Calculated properties

DFT (LDA) predicts that In1 Te1 (R3m, no. 160) has a calculated smallest direct gap of 0.167 eV. Experiment gives In1 Te1 (tetragonal TlSe-type, I4/mcm) a band gap of 0.4 eV (77 K, scanning tunnelling spectroscopy).
DFT (PBE) predicts that Ca1 O3 Ti1 (Pm-3m, no. 221) (in the SrTiO3 lattice) has a Poisson's ratio (Voigt–Reuss–Hill average) of 0.238, a longitudinal sound speed in the polycrystalline material of 8.555 km s⁻¹, a shear sound speed (polycrystalline) of 5.014 km s⁻¹ and a Debye temperature derived from elastic moduli of 719.0 K. Measurements on Ca1 O3 Ti1 (perovskite, Pnma) find a longitudinal speed of sound of 8.84 km/s (isotropic aggregate). Measurements on unstrained Ca1 O3 Ti1 (orthorhombic, Pnma) find a transverse speed of sound of 5.07 km/s (polycrystal). Measurements on unstrained Ca1 O3 Ti1 (perovskite, Pnma) find a Poisson's ratio of 0.25 and a Debye temperature of 750 K (from elastic constants, from room-temperature mean sound velocity).
SevenNet-l3i5 (machine-learned potential) gives I1 Ni2 P1 (Pmn21, no. 31) (remark: without LO-TO splitting) a highest Γ-point phonon frequency of 333 cm-1.
PBE+U predicts that CaF2 (P42/mnm) has a reciprocal of the direction-averaged inverse hole effective mass of 4.755 mₑ.
DFT (r2SCAN) gives Li2 Na1 O2 Rb1 (Pmn21, no. 31) (under uniaxial strain of +2.4% in the [001] direction) a calculated smallest direct gap of 2.036 eV.
PET-OMat-S (machine-learned potential) gives As3 P1 Sn6 (R-3m, no. 166) a V/N of 31 Å³/atom.
Tersoff (force field) gives GeSi3 (P3m1) (+1.5% biaxial strain in the (0001) plane) a strain energy of 5.897 meV per atom and a mean biaxial stress (tension positive) of 2.986 GPa.
DFT (PBE) gives As4 Ca2 Co1 Pd2 (I4/mmm, no. 139) a magnetic moment of 0.0 μB per atom.
PBE+U gives Ba2 Co1 F10 Mn2 (C2/m, no. 12) a V/N of 15 Å³/atom.
DFT (PBEsol) gives O4 Si1 Sn1 (I41md, no. 109) (-1.2% biaxial strain parallel to (001)) a V/N of 10 Å³/atom.
PET-OMat-S (machine-learned potential) gives GaB2Al3Sb6 (P31m) a Voigt–Reuss–Hill shear modulus of 32.77 GPa, a Young's modulus E in the Hill approximation of 82.27 GPa, a C11 of 97.26 GPa, a C12 of 33.78 GPa, a C13 of 29.37 GPa and a C33 of 127.2 GPa.
PET-MAD-S 1.6 (machine-learned potential) predicts that C2 Hf1 N3 Nb4 (R3m, no. 160) has an incompressibility of 268 GPa.
DFT (LDA) gives 1T-TiSe2 (-0.75% biaxial strain parallel to (0001)) (remark: without LO-TO splitting) a highest Γ-point phonon frequency of 320 cm-1.
DFT (PBEsol) predicts that Ag1 Cu1 In1 Pt1 (Pmmm, no. 47) has an electronic density of states near the Fermi level (within about 0.2 eV) of 0.384 states/eV per atom and an average electron speed at the Fermi level of 7.536 10⁵ m/s.
PET-OMat-S (machine-learned potential) gives C4 Pb4 Pt1 Sn1 (P3m1, no. 156) a minimum optical phonon frequency ω_min at the Γ point (imaginary modes negative) of 24.65 cm-1.
DFT (PBE) predicts that rock salt MgS (Fm-3m, no. 225) has a mean electronic dielectric constant ε_∞ of 5.375, a long-wavelength index of refraction (isotropic average) of 2.318 and a refractive index difference n_e − n_o of 0.000. Experimentally, it has an electronic permittivity of 5.1 (rock salt) and a refractive index of 2.271 (B1, at 589 nm).
DFT (PBE) gives Au2 Co1 Cu1 Pd2 (Pm, no. 6) (-1% biaxial strain parallel to (001)) an a of 4.868 Å, a cell length b of 2.767 Å, a cell parameter along the c axis of 6.684 Å, a density ρ of 13.45 g cm⁻³, a mean nearest-neighbor separation of 2.631 Å and a smallest first-neighbour distance of palladium of 2.575 Å.
DFT (PBE) gives InGaPSb (Pm) a smallest first-neighbour distance of gallium of 2.407 Å and a longest Ga–neighbour distance in the first coordination sphere of 2.697 Å.
DFT (r2SCAN) gives YPt3B (Pm-3m) (on the lattice of YRh3B) a mean nearest-neighbor separation of 2.262 Å and a mean bond length between the Pt site and its 2 nearest neighbours of 2.089 Å.
DFT (PBE) gives NbWO4 (Cmmm) (-1.2% biaxial strain in the (001) plane) an electronic density of states near the Fermi level (within about 0.2 eV) of 0.500 states/eV per atom, a strain energy of 5.430 meV per atom and a mean biaxial stress (tension positive) of -6.022 GPa.
DFT (r2SCAN) gives In1 P1 (remark: doubtful) a mean electronic dielectric constant ε_∞ of 9.729 and a long-wavelength index of refraction (isotropic average) of 3.119. Experimentally, it has an electronic permittivity of 9.6 (cubic) and a refractive index of 3.29 (at 1000 nm).
DFT (PBEsol) gives O5 Ta2 (Cmmm, no. 65) (+0.8% biaxial strain parallel to (001)) a calculated bandgap energy of 2.1 eV. Experiment gives unstrained O5 Ta2 (phase not stated) a band gap of 4.2 eV (300 K).
DFT (PBEsol) gives As1 In6 P5 (Cm, no. 8) a calculated smallest direct gap of 0.421 eV.
optB86b-vdW gives SnO (Pmn21) (+1.2% biaxial strain in the (010) plane) a strain energy of 1.042 meV per atom and a mean biaxial stress (tension positive) of 0.887 GPa.